Simulation summary

Nb2CN [R-3m], Ti substituting for Nb, 25% Ti by WC => mean density of states in a window of roughly ±0.4 eV centred on E_F 0.351 states/eV per atom
C1 N2 Nb1 Zr2 [Imm2], Cl atom occupying a N lattice site (Cl_N) (site 2 of 2), substitution level 1/10 by r2SCAN => substitution energy E_sub 3.82 eV
Ni1 Pd1 [R-3m], (10-10) slab, thickness t = 5.4 Å by PBEsol => mean density of states in a window of roughly ±0.2 eV centred on E_F 1.692 states/eV per atom, spin polarization near the Fermi level -73.08 %, highest spin magnetic moment among all atomic sites 0.886 μB
Ag1 Al2 Cu1 [P4mm], (110) slab, thickness t = 5.9 Å by PBEsol => mean NN distance 2.631 angstrom, distance between the top and bottom atomic planes of the slab 4.342 angstrom, separation of the closest pair of atoms 2.444 angstrom
beta-Si3N4 [P63/m] by RPBE (remark: doubtful: it includes the strain energy of another functional's geometry) => E_f -0.99 eV atom⁻¹; vs measured: formation enthalpy = -828 kJ/mol (powder, 298.15 K, fluorine combustion calorimetry)
hafnium disulphide [P6_3mc], nanosheet, 4-layer-thick film by r²SCAN+rVV10 (remark: doubtful) => ionization potential 6.55 eV
α-molybdenum ditelluride by r2SCAN (remark: doubtful) => hole effective mass m_h* harmonically averaged over directions 1.365 m0
ilmenite-type zinc metagermanate, (11-20) slab, thickness t = 5.0 Å by vdW-DF => ionization potential 7.05 eV
Al4 C5 Hf2 [R-3m], In atom occupying an Al lattice site (In_Al) (site 1 of 2), dopant: In, 25% by MS2 => mean density of states in a window of roughly ±0.4 eV centred on E_F 0.114 states/eV per atom
Mg3Sb2 [P-3m1], neutral Mg vacancy (6-fold site), 30-atom cell by PBE (remark: doubtful) => net spin magnetisation per cell 0.387 μB, highest spin magnetic moment among all atomic sites 0.015 μB
gallium(II) sulfide, neutral Ga monovacancy (V_Ga) in a sheet, calculated in a cell of 36 atoms by PBE => net spin magnetisation per cell 1 μB, highest spin magnetic moment among all atomic sites 0.141 μB
kotulskite (PdTe) [P63/mmc], (11-20) surface, 4.2 Å film by PBE => mean density of states in a window of roughly ±0.2 eV centred on E_F 1.184 states/eV per atom
Ge2 Ir1 Ni1 [Pmn2_1] by PBE => mean density of states in a window of roughly ±0.4 eV centred on E_F 0.252 states/eV per atom
ordered Ga0.2Al0.8As [Cm], (010) slab, thickness t = 6.0 Å by HSE06@PBE => electron affinity 4.70 eV
ordered NaCl0.5Br0.5 [R-3m], (11-20) slab, thickness t = 8.0 Å by r2SCAN => calculated lowest direct band-gap energy E_dir 4.721 eV
ordered In0.5Ga0.5N [Pmc2_1], (010) slab, thickness t = 11.7 Å by PBE => electron affinity 4.29 eV
S1 Se1 Ta1 [R3m], nanosheet, 3-layer-thick film by PBE+D3(BJ) => mean NN distance 2.512 angstrom, z_max − z_min of the atomic positions 15.54 angstrom, mean interlayer distance 6.144 angstrom
Al1 As1 In1 P1 [P3m1], neutral As monovacancy (V_As) (next to 3 Al and 1 In), calculated in a cell of 36 atoms by LDA (remark: doubtful) => net spin magnetisation per cell 0.333 μB, highest spin magnetic moment among all atomic sites 0.084 μB
Ba2 O6 Sn1 Zr1 [P4/mmm], neutral Cu at an interstitial site (Cu_i), supercell size: 30 atoms, reference: pure elements by MACE-MPA-0 (machine-learned potential) => defect formation enthalpy ΔH_f 3.47 eV
stannic oxide [I4/m], (100) slab, thickness t = 16.2 Å by PBE => ionization potential 7.13 eV; vs measured: SnO2 (rutile, P42/mnm): ionisation energy = 8.5 eV
CsCl-type cesium iodide, (110) slab, thickness t = 12.7 Å by rSCAN => ionization potential 5.21 eV; vs measured: CsI (Pm-3m): ionisation energy = 6.4 eV (photoemission threshold)
ordered AlP0.5As0.5 [R3m], (11-20) slab, thickness t = 5.9 Å by PET-OMat-S (machine-learned potential) => surface formation energy 0.82 J/m²
Mg3Zn3S5Se [P3m1], Sb substituting for Zn (site 1 of 3), 1 in 12 by PBEsol => substitution energy E_sub 3.29 eV
In1 P1 Pt5 [P4/mmm], Zn atom occupying an In lattice site (Zn_In), substitution level 1/4 by PBE => unit cell dimension a 3.976 angstrom, c-axis lattice parameter 7.056 angstrom, average distance from the dopant site to its 12 nearest neighbors 2.830 angstrom, ΔV/V (per-atom volumes) -1.246 %
dhcp Co [P63/mmc], (0001) surface, 4.0 Å film by PBEsol => mean density of states in a window of roughly ±0.2 eV centred on E_F 0.780 states/eV per atom, spin polarization near the Fermi level -57.86 %, highest spin magnetic moment among all atomic sites 1.738 μB
Ga2SeS [R3m], sheet, 2 layers by HSE06@PBE (remark: doubtful) => ionization potential 5.89 eV
Al3 As2 P1 [P3m1] by SCAN => calculated energy band gap 1.73 eV
Cd2 S1 Se1 Te1 Zn1 [Pmm2], N atom occupying a S lattice site (N_S) (next to 2 Cd and 2 Zn), substitution level 1/4 by PBE (remark: doubtful) => net spin magnetisation per cell 0.257 μB, highest spin magnetic moment among all atomic sites 0.063 μB
Ba1 Hf1 O6 Sr1 Ta1 [F-43m], Sn atom occupying a Ta lattice site (Sn_Ta), substitution level 1/4 by PBE => mean density of states in a window of roughly ±0.4 eV centred on E_F 0.182 states/eV per atom
AlCl3, sheet by r2SCAN => unit cell dimension a 5.946 angstrom, z_max − z_min of the atomic positions 2.651 angstrom
Rh2O3(II)-type indium sesquioxide, (100) slab, thickness t = 15.9 Å by vdW-DF-C09 => ionization potential 5.97 eV; vs measured: In2O3 (Ia-3): ionisation energy = 8.15 eV
Mo1 Se1 Te1 [P6_3mc], nanosheet, 2-layer-thick film by PBE0 => calculated lowest direct band-gap energy E_dir 1.658 eV